DFT results

- LaAgCdP2 [P3m1]: BEEF-vdW calculated band gap 0.97 eV
- CoAgPtNiAl4 [No. 25], 2/2 SL: PBEsol+DMFT calculated band gap 0.00 eV
- Ti6TlInN2 [No. 123], 1/1 SL: DFT-HSE06 calculated band gap 0.00 eV
- AuIn2 [No. 194]: DFT-PBEsol calculated band gap 0.00 eV; vs measured: AuIn2 (Fm-3m): band gap 0 eV (a metal, no gap)
- Cu2GeS3 [No. 44]: DFT-PBEsol calculated band gap 0.00 eV; vs measured: Cu2GeS3 (Cc): band gap 1.59 eV (exciton photoluminescence)
- ordered Ba0.5Sr0.5FeCoP2 [No. 21], 2/2 SL: DFT-HSE06 calculated band gap 0.00 eV
- ZrNbCN [No. 51]: DFT (LDA) calculated band gap 0.00 eV
- ZrV2C [No. 63]: TM calculated band gap 0.00 eV